Calculated properties

At the SevenNet-0 (machine-learned potential) level, ordered Sn<sub>0.75</sub>Ge<sub>0.25</sub> (C2/m, No. 12) (+1.5% uniaxial deformation along [100]) (remark: doubtful: it relaxed to a cell whose proportions differ from the given one's by over 8%) shows a V/N of 27.0 Å3/atom. At the Tersoff (force field) level, BC8 Ge ((111) in-plane biaxial strain of -1%) shows a V/N of 20.7 Å3/atom. In the lab, unstrained Ge (Fd-3m) shows a volume of 22.63 Å³/atom (diffraction). At the MACE-MPA-0 (machine-learned potential) level, ordered Mg<sub>0.5</sub>Zn<sub>0.5</sub>Te (P3m1, No. 156) shows a V/N of 32.3 Å3/atom. According to DFT-PBEsol, GaTaO4 (I41/amd) has a V/N of 11.0 Å3/atom. According to PET-OMat-S (machine-learned potential), Mg<sub>2</sub>CdZn<sub>3</sub>O<sub>6</sub> (P3m1, No. 156) ((11-20) in-plane biaxial strain of -1.2%) has a V/N of 10.4 Å3/atom. At the PBE+SOC level, cubic perovskite CsSnI<sub>3</sub> shows a V/N of 50.2 Å3/atom. In experiments on CsSnI3 (Pnma), the volume is 43.59 Å³/atom (300 K, diffraction). At the DFT-r2SCAN level, cubic Laves phase CaPd<sub>2</sub> (under 8 GPa) shows a V/N of 17.7 Å3/atom. According to PET-OMat-S (machine-learned potential), SrZrPt<sub>4</sub> (F-43m, No. 216) has a V/N of 18.9 Å3/atom. At the vdW-DF2 level, RuNiBi2 (P-3m1) (+1.6% biaxial strain in the (0001) plane) shows a V/N of 23.6 Å3/atom. At the PET-OMat-S (machine-learned potential) level, ordered Al<sub>0.5</sub>Ga<sub>0.5</sub>P (P-4m2, No. 115) ((001) in-plane biaxial strain of -3%) shows a V/N of 20.2 Å3/atom. At the DFT-PBE level, NbVW<sub>2</sub> (P2/m, No. 10) shows a V/N of 15.9 Å3/atom. According to MACE-MPA-0+D3(BJ) (machine-learned potential), Y<sub>3</sub>InN<sub>4</sub> (C2/m, No. 12) (ordered, space group C2/m, 46% unlike pairs) has a V/N of 14.0 Å3/atom. According to DFT-PBE, NbTiSi<sub>4</sub> (Amm2, No. 38) has a V/N of 14.8 Å3/atom. According to PET-MAD-S 1.6 (machine-learned potential), monoclinic HfO<sub>2</sub> has a V/N of 11.6 Å3/atom. Experimentally, it has a volume of 11.53 Å³/atom (diffraction). According to DFT (LDA), delta-TaN has a V/N of 10.2 Å3/atom. In the lab, TaN (P6/mmm) shows a volume of 11.31 Å³/atom (diffraction). At the DFT-PBEsol level, IrPtGa6 (P-6m2) (at 4 GPa) shows a V/N of 15.7 Å3/atom.